First-principles data

PBEsol gives TiC in P63mc a ρ of 4.576 g/cm³, a nearest-neighbor distance averaged over all atoms of 2.025 Å, a lattice constant a of 3.125 Å, a lattice parameter c of 15.41 Å and an average nearest-neighbor distance at the 4-coordinate Ti site of 2.092 Å. In the lab, TiC (cubic, Fm-3m) shows a density of 4.9 g/cm³.
PBEsol gives Y<sub>4</sub>GaN<sub>5</sub> in R3m, No. 160 a ρ of 4.958 g/cm³, a nearest-neighbor distance averaged over all atoms of 2.162 Å, a lattice constant a of 3.605 Å, a lattice parameter c of 44.22 Å and an average nearest-neighbor distance at the 4-coordinate Y site of 2.237 Å.
PBE predicts that CaMg<sub>2</sub>Sb<sub>2</sub> in P-3m1, No. 164 has a ρ of 3.821 g/cm³, a nearest-neighbor distance averaged over all atoms of 2.951 Å, a lattice constant a of 4.689 Å, a lattice parameter c of 7.582 Å and an average nearest-neighbor distance at the 7-coordinate Mg site of 3.087 Å. Measurements on it find a density of 3.95 g/cm³ (Al2CaSi2 type, direct density measurement) and a = 4.649, c = 7.561 Å (polycrystal, powder X-ray diffraction).
PBEsol predicts that Cd<sub>2</sub>Hg<sub>5</sub>Se<sub>7</sub> in R3m, No. 160 has a ρ of 7.334 g/cm³, a nearest-neighbor distance averaged over all atoms of 2.652 Å, a lattice constant a of 4.338 Å, a lattice parameter c of 74.21 Å and an average nearest-neighbor distance at the 4-coordinate Se site of 2.655 Å.
PBE predicts that IrCu<sub>4</sub>Al<sub>7</sub> in Pmmm, No. 47 has a ρ of 5.424 g/cm³, a nearest-neighbor distance averaged over all atoms of 2.533 Å, a lattice constant a of 4.230 Å, a cell length b of 5.089 Å, a lattice parameter c of 9.034 Å and an average nearest-neighbor distance at the 10-coordinate Ir site of 2.595 Å.
LDA gives NaGaO2 in P3m1 a ρ of 4.090 g/cm³, a nearest-neighbor distance averaged over all atoms of 1.876 Å, a lattice constant a of 3.170 Å, a lattice parameter c of 5.817 Å and an average nearest-neighbor distance at the 4-coordinate Na site of 2.160 Å. In the lab, NaGaO2 (β-NaFeO2 type, Pna21) shows a density of 3.91 g/cm³.
PBE predicts that titanium orthosilicate (TiSiO<sub>4</sub>) in F-43m, No. 216 has a ρ of 1.849 g/cm³, a nearest-neighbor distance averaged over all atoms of 1.662 Å, a lattice constant a of 7.951 Å and an average nearest-neighbor distance at the 4-coordinate Ti site of 1.810 Å.
PBEsol predicts that CdSn<sub>2</sub>As<sub>2</sub> in R-3m, No. 166 has a ρ of 6.908 g/cm³, a nearest-neighbor distance averaged over all atoms of 2.780 Å, a lattice constant a of 4.037 Å, a lattice parameter c of 25.53 Å and an average nearest-neighbor distance at the 6-coordinate Cd site of 2.874 Å.
PBEsol gives CuSbC<sub>2</sub>O<sub>6</sub> in R-3, No. 148 a ρ of 4.586 g/cm³, a nearest-neighbor distance averaged over all atoms of 1.491 Å, a lattice constant a of 4.884 Å, a lattice parameter c of 16.06 Å and an average nearest-neighbor distance at the 6-coordinate Sb site of 2.324 Å.
PBE+D3(BJ) gives SbB7N8 in Pmm2 a ρ of 3.198 g/cm³, a nearest-neighbor distance averaged over all atoms of 1.509 Å, a lattice constant a of 2.619 Å, a cell length b of 12.86 Å, a lattice parameter c of 4.773 Å and an average nearest-neighbor distance at the 3-coordinate Sb site of 1.829 Å.
PBE predicts that Cs<sub>3</sub>NbAl<sub>2</sub>Si<sub>3</sub> in P-62m, No. 189 has a ρ of 3.398 g/cm³, a nearest-neighbor distance averaged over all atoms of 3.001 Å, a lattice constant a of 7.493 Å, a lattice parameter c of 6.329 Å and an average nearest-neighbor distance at the 3-coordinate Si site of 2.498 Å.
PBEsol predicts that ordered CuIn<sub>0.5</sub>Al<sub>0.5</sub>S<sub>2</sub> in I-4, No. 82 has a ρ of 4.254 g/cm³, a nearest-neighbor distance averaged over all atoms of 2.302 Å, a lattice constant a of 5.368 Å, a lattice parameter c of 10.76 Å and an average nearest-neighbor distance at the 4-coordinate S site of 2.329 Å.
PBEsol predicts that ordered MgSe<sub>0.75</sub>Te<sub>0.25</sub> in P3m1, No. 156 has a ρ of 3.447 g/cm³, a nearest-neighbor distance averaged over all atoms of 2.595 Å, a lattice constant a of 4.304 Å, a lattice parameter c of 13.87 Å and an average nearest-neighbor distance at the 4-coordinate Mg site of 2.627 Å.
r2SCAN predicts that Sn<sub>2</sub>Si in P3m1, No. 156 has a ρ of 4.924 g/cm³, a nearest-neighbor distance averaged over all atoms of 2.640 Å, a lattice constant a of 4.382 Å, a lattice parameter c of 10.77 Å and an average nearest-neighbor distance at the 4-coordinate Sn site of 2.710 Å.
PBE gives In3B2PSb4 in R3m a ρ of 5.475 g/cm³, a nearest-neighbor distance averaged over all atoms of 2.436 Å, a lattice constant a of 4.175 Å and a lattice parameter c of 53.29 Å.
PBEsol gives TiNbCo<sub>6</sub> in P-6m2, No. 187 (remark: doubtful) a ρ of 8.984 g/cm³, a nearest-neighbor distance averaged over all atoms of 2.463 Å and a lattice parameter c of 4.097 Å.
PBEsol predicts that Mg<sub>4</sub>N in Pm-3m, No. 221 has a ρ of 2.193 g/cm³, a nearest-neighbor distance averaged over all atoms of 2.373 Å, a lattice constant a of 4.383 Å and a mean first-shell distance ⟨R⟩ for the Mg site of 2.797 Å.
PBE gives Ca2LuTaO6 in P4/mmm (remark: doubtful) a ρ of 6.403 g/cm³, a nearest-neighbor distance averaged over all atoms of 2.144 Å, a lattice constant a of 4.098 Å, a lattice parameter c of 8.217 Å and an average nearest-neighbor distance at the 6-coordinate Lu site of 2.089 Å.
PBEsol predicts that Hf<sub>6</sub>CN<sub>5</sub> in C2/m, No. 12 has a ρ of 13.90 g/cm³, a nearest-neighbor distance averaged over all atoms of 2.242 Å, a lattice constant a of 5.523 Å, a cell length b of 9.569 Å, a lattice parameter c of 5.529 Å and a conventional-cell β of 109.5 degrees.
PBEsol gives ordered TiSn<sub>0.5</sub>Si<sub>0.5</sub>O<sub>4</sub> in Pmmm, No. 47 a ρ of 4.989 g/cm³, a nearest-neighbor distance averaged over all atoms of 1.902 Å, a lattice constant a of 2.935 Å, a cell length b of 6.453 Å, a lattice parameter c of 6.510 Å and an average nearest-neighbor distance at the 6-coordinate Ti site of 1.961 Å.
PBE predicts that La<sub>3</sub>AlB in Pm-3m, No. 221 has a ρ of 5.093 g/cm³, a nearest-neighbor distance averaged over all atoms of 2.865 Å, a lattice constant a of 5.292 Å and an average nearest-neighbor distance at the 2-coordinate La site of 2.646 Å.
PBE predicts that B2 TiZn in Pm-3m has a ρ of 6.043 g/cm³, a nearest-neighbor distance averaged over all atoms of 2.724 Å, a lattice constant a of 3.145 Å and an average nearest-neighbor distance at the 8-coordinate Zn site of 2.724 Å. As measured, it has a = 3.146 Å (B2 (CsCl type)).
PBEsol predicts that ZrWTe<sub>8</sub> in P422, No. 89 has a ρ of 7.455 g/cm³, a nearest-neighbor distance averaged over all atoms of 2.840 Å, a lattice constant a of 6.481 Å, a lattice parameter c of 6.873 Å and an average nearest-neighbor distance at the 8-coordinate W site of 2.829 Å.
PBE gives CoHgPb<sub>4</sub> in I422, No. 97 a ρ of 11.53 g/cm³, a nearest-neighbor distance averaged over all atoms of 3.031 Å, a lattice constant a of 7.468 Å, a lattice parameter c of 5.619 Å and an average nearest-neighbor distance at the 10-coordinate Co site of 3.075 Å.
PBE gives elemental bismuth-I a ρ of 9.420 g/cm³, a nearest-neighbor distance averaged over all atoms of 3.108 Å, a lattice constant a of 4.585 Å, a lattice parameter c of 12.14 Å and a shortest interatomic distance involving Bi of 3.108 Å. In experiments on Bi (R-3m), the density is 9.8 g/cm³ (A7, 293 K) and a = 4.546 Å (rhombohedral).
PBEsol gives GaBi5 in P-62m a ρ of 10.77 g/cm³, a nearest-neighbor distance averaged over all atoms of 3.316 Å, a lattice constant a of 5.984 Å, a lattice parameter c of 5.545 Å and an average nearest-neighbor distance at the 12-coordinate Ga site of 3.396 Å.
PBE gives copper indium oxide (CuInO<sub>2</sub>) in Pna2<sub>1</sub>, No. 33 a ρ of 4.888 g/cm³, a nearest-neighbor distance averaged over all atoms of 1.894 Å, a lattice constant a of 6.703 Å, a cell length b of 6.592 Å, a lattice parameter c of 6.469 Å and a shortest interatomic distance involving Cu of 1.832 Å.
PBE+D3(BJ) gives Hf2S3Se in P3m1 a ρ of 6.510 g/cm³, a nearest-neighbor distance averaged over all atoms of 2.563 Å, a lattice constant a of 3.637 Å and an average nearest-neighbor distance at the 6-coordinate Hf site of 2.575 Å.
LDA predicts that ordered Cd<sub>0.75</sub>Hg<sub>0.25</sub>S<sub>0.25</sub>Te<sub>0.75</sub> in Ima2, No. 46 has a ρ of 6.514 g/cm³, a nearest-neighbor distance averaged over all atoms of 2.622 Å, a lattice constant a of 8.844 Å, a cell length b of 8.808 Å and a lattice parameter c of 12.47 Å.
r2SCAN predicts that ordered Cd<sub>0.5</sub>Zn<sub>0.5</sub>Se in R3m, No. 160 has a ρ of 5.424 g/cm³, a nearest-neighbor distance averaged over all atoms of 2.519 Å, a lattice constant a of 4.156 Å, a lattice parameter c of 41.22 Å and an average nearest-neighbor distance at the 4-coordinate Se site of 2.559 Å.
PBEsol gives CSi<sub>2</sub> in P3m1, No. 156 a ρ of 3.068 g/cm³, a nearest-neighbor distance averaged over all atoms of 1.983 Å, a lattice constant a of 2.819 Å, a lattice parameter c of 21.45 Å and an average nearest-neighbor distance at the 4-coordinate C site of 1.744 Å.
PBE+D3(BJ) predicts that ordered NbS<sub>1.5</sub>Te<sub>0.5</sub> in Pmn2<sub>1</sub>, No. 31 has a ρ of 5.506 g/cm³, a nearest-neighbor distance averaged over all atoms of 2.513 Å, a lattice constant a of 3.284 Å, a cell length b of 5.894 Å, a lattice parameter c of 12.76 Å and an average nearest-neighbor distance at the 6-coordinate Nb site of 2.557 Å.